Computed values

Q: What does HSE06 hybrid DFT give for Sb2Te2Se (P-3m1)?
A: The calculated lowest direct bandgap is 0.45 eV.
Experiment gives Sb2Te2Se (alloy, R-3m) a band gap of 0.42 eV (98 K, FTIR).

Task: estimate the HSE06 hybrid DFT result for ZnZrN2 (Pna21).
Answer: calculated lowest direct bandgap 4.05 eV

Q: What does HSE06 hybrid DFT give for Cs2NaEuF6 (Fm-3m)?
A: The calculated lowest direct bandgap is 5.25 eV.

Q: What does HSE06 hybrid DFT give for La2ZnTiO6 (R-3)?
A: The calculated lowest direct bandgap is 4.93 eV, the calculated density is 6.61 g/cm^3 and the energy relative to competing phases is 39 meV per atom.
Experiment gives La2ZnTiO6 (P21/c) a band gap of 3.9 eV (powder, diffuse reflectance).

Q: What does r2SCAN+U give for KAgCrO4 (Imma)?
A: The calculated lowest direct bandgap is 1.64 eV.

Q: What does DFT (PBE) give for Gd2S3-type Sc2O3 (Pnma)?
A: The calculated lowest direct bandgap is 2.46 eV.
In the lab, Sc2O3 (bixbyite, Ia-3) shows a band gap of 6.3 eV.

Task: estimate the HSE06 hybrid DFT result for Rb2CuInCl6 (I4/mmm).
Answer: calculated lowest direct bandgap 1.36 eV

Task: estimate the r2SCANh result for Ag3Al2Te4I (I-4m2).
Answer: calculated lowest direct bandgap 1.61 eV and calculated density 5.35 g/cm^3